As2 Nb1 Si2 Ta1 [No. 99]; GGA-PBEsol; in-plane ρλ product 42.93 10⁻¹⁶ Ω m²; product of resistivity and electron mean free path along the c direction 43.28 10⁻¹⁶ Ω m²; Voigt-Reuss-Hill Poisson ratio ν_VRH 0.245; longitudinal sound velocity vl (polycrystalline) 6.068 km s⁻¹; polycrystalline shear wave velocity 3.526 km s⁻¹; θD^el 463.9 K
Hf2W3Pt [R-3m]; MS2; calculated band gap 0.00 eV
In1 P1 [No. 136]; PET-OMAD-S (machine-learned potential); cell volume per atom 26.8 Å³ per atom; vs observed: In1 P1 (F-43m): volume 25.03 Å³/atom (diffraction)
Cr1 Na2 Te4 Ti1 [No. 10]; r²SCAN; ΔHf -0.86 eV atom⁻¹
MoW2N3 [Cm]; AM05 (remark: doubtful: it includes the strain energy of another functional's geometry); ΔHf -0.48 eV atom⁻¹
ordered PbS₀.₅Te₀.₅ [No. 166], at a pressure of 2 GPa; r2SCAN+rVV10 (remark: without LO-TO splitting); maximum zone-center phonon frequency (no LO-TO splitting) 179 cm^-1
YAuZnIn [F-43m]; PET-OMAD-S (machine-learned potential); bulk modulus B 84 GPa
Cd1 Cs2 S1 Se1 [No. 46]; HSE; average distance from Se to its 2 nearest neighbors 2.705 Å
As1 Ca1 La1 Te1 [No. 160]; PET-OMAD-S (machine-learned potential); ΔHf -1.48 eV atom⁻¹
Cd1 In2 S4 [No. 121], [001], [100] shear strain component = +4.5%; r²SCAN; calculated smallest direct gap 1.749 eV; vs observed: unstrained Cd1 In2 S4 (Fd-3m): smallest direct gap 2.47 eV (300 K, photovoltaic effect)
Hf4 Mg3 Zr2 [No. 2], at a pressure of 4 GPa; r²SCAN; frequency of the lowest Γ-point optical mode (negative values denote imaginary frequencies) 82.32 cm^-1
delafossite AgAlO₂ [No. 166]; SG4 (remark: without LO-TO splitting); maximum zone-center phonon frequency (no LO-TO splitting) 692 cm^-1; vs observed: highest zone-centre phonon 711 cm⁻¹ (3-layer polytype, powder, Raman)
Ag1 As1 Se4 Zn1 [No. 82]; r²SCAN (remark: doubtful); total (electronic + ionic) dielectric constant 12.0
Ag1 Co2 Ta1 [No. 123]; rSCAN; ΔHf 0.15 eV atom⁻¹
ordered Mg₀.₇₅Zn₀.₂₅O [No. 123]; GGA-PBEsol; calculated smallest direct gap 3.500 eV
Mg1 Pb2 S3 [No. 71]; r²SCAN; electron effective mass 0.27 mₑ
Cu1 Ga2 Li1 S2 Se2 [No. 5], +2.4% (010) biaxial strain; DD-RSH-CAM; calculated smallest direct gap 3.050 eV
Hg3 Ni2 Zr1 [No. 191]; GGA-PBEsol; ΔHf 0.17 eV atom⁻¹
Cd2 Mg2 S3 Se1 [No. 160]; GGA-PBEsol; cell volume per atom 24.5 Å³ per atom
Bi1 Cd2 O6 Sc1 [No. 146]; GGA-PBEsol; directional harmonic mean hole mass ⟨1/mh*⟩⁻¹ 2.534 mₑ; arithmetic mean of the Voigt and Reuss shear moduli 62.13 GPa; polycrystalline Young's modulus (Hill) 163.4 GPa; elastic stiffness c11 261.1 GPa; elastic stiffness c12 132.0 GPa
Fe1 Te1 [No. 194]; GGA-PBEsol; electronic density of states near the Fermi level (within about 0.4 eV) 0.904 states/eV per atom; near-EF spin polarization -19.59 %; maximum phonon frequency at Γ (simulation cell) 232.0 cm^-1; largest atomic spin magnetic moment 1.525 Bohr magnetons; vs observed: Fe1 Te1 (P4/nmm): ordered moment 2 μB (for Fe, approximate, slightly off-stoichiometric)
Mg1 Pb2 Se4 Sn1 [No. 10]; r²SCAN; frequency of the lowest Γ-point optical mode (negative values denote imaginary frequencies) 33.27 cm^-1
Cd2 Hg2 Se1 Te3 [No. 42]; GGA-PBEsol; cell volume per atom 32.9 Å³ per atom
Ru2 W1 Zn1 [No. 225], at a pressure of 7.5 GPa; HSE; electronic density of states near the Fermi level (within about 0.2 eV) 0.067 states/eV per atom
Cd1 Pb2 S2 Se1 [No. 8], +2% (001) biaxial strain; SevenNet-l3i5 (machine-learned potential); E_strained − E_unstrained 3.847 meV/atom; average in-plane normal stress (+ tensile, − compressive) 1.096 GPa
ordered In₀.₅Ga₀.₅I₃ [No. 5]; mTASK; electron effective mass 1.25 mₑ
Cd4SnSiO8 [F-43m]; HSE; calculated band gap 2.22 eV
C1 Mo2 N1 Ti2 [No. 44]; SG4; ΔHf -0.66 eV atom⁻¹
NbMoAl6 [P4/mmm]; PBEsol+SOC; electronic density of states near the Fermi level (within about 0.2 eV) 0.505 states/eV per atom
normal spinel Mg2TiO4 [Fd-3m]; GGA-PBEsol; cell volume per atom 10.5 Å³ per atom
Co1 P2 Ru1 Ti1 [No. 119], same cell size and shape as ScRuCoP₂; MS1; electronic density of states near the Fermi level (within about 0.2 eV) 0.497 states/eV per atom
KSnSb [P3m1]; MS2; calculated smallest direct gap 0.469 eV